formula & space group & system & theory & remark & result & expt. \\
\hline
cubic RhSbSe & P213 & As incorporated on the Se sublattice & r²SCAN with HSE06 band edges & - & ε(0/−) − Ev 0.01 eV; Ec − ε(0/−) 1.18 eV & - \\
sulvanite-type Cu3TaS4 & P-43m & W on Ta's site & r²SCAN with HSE06 band edges & - & number of unpaired electrons in the +1 charge state 0.00; number of unpaired electrons in the 0 charge state 1; number of unpaired electrons in the -1 charge state 2 & - \\
orthorhombic HfO2 & Pca21 & Si incorporated on the Hf sublattice adjacent to La incorporated on the Hf sublattice & HSE06 & - & net spin magnetic moment ms at defect charge 0 1 μ_B; net spin magnetic moment ms at defect charge -1 0 μ_B & - \\
rhombohedral GdCuO2 (11-20) & R-3m & GdCuO2 termination above GdCuO2 & r²SCAN & - & surface energy σ 1.03 J/m^2 & - \\
Rb2NaAl6F21 & C2 & Mg on Na's site & r²SCAN with HSE06 band edges & further charges may be stable; By its imaginary polar vibration the perfect crystal would distort at 0 K, and these numbers are for the undistorted form & number of unpaired electrons in the +1 charge state 0.00; number of unpaired electrons in the 0 charge state 1 & - \\
orpiment (As2S3) & - & - & r²SCAN+rVV10 & - & V/N 23.6 Å³ per atom & volume = 23.38 Å³/atom (diffraction) \\
SrMgSi & Pnma & Mg on Sr's site, in the growth that favours it most & r²SCAN with HSE06 band edges & - & midgap formation energy 0.63 eV & - \\
orthorhombic BaZnSnS4 & Fdd2 & H interstitial defect & HSE06 & - & ε(+/−) − Ev 2.28 eV; Ec − ε(+/−) 1.14 eV & - \\
monoclinic As5Te7I (10-1) & Cm & I termination above Te, from the bulk band edges & HSE06 & - & E_vac − E_CBM 4.34 eV & - \\
Cd0.857Ge0.143Te & F-43m & random substitutional alloy & r²SCAN+rVV10 & - & V/N 34.5 Å³ per atom & - \\
Nb3B2 & P4/mbm & dilute Si solute & r²SCAN & it replaces B; with a chemical potential of -1.78 eV for the replaced atom & solution energy E_sol (elemental solute reference) -1.29 eV & - \\
In4As3P & P-43m & P on As's site, in the growth that favours it most & r²SCAN+rVV10 with HSE06 band edges & - & midgap formation energy -0.01 eV & - \\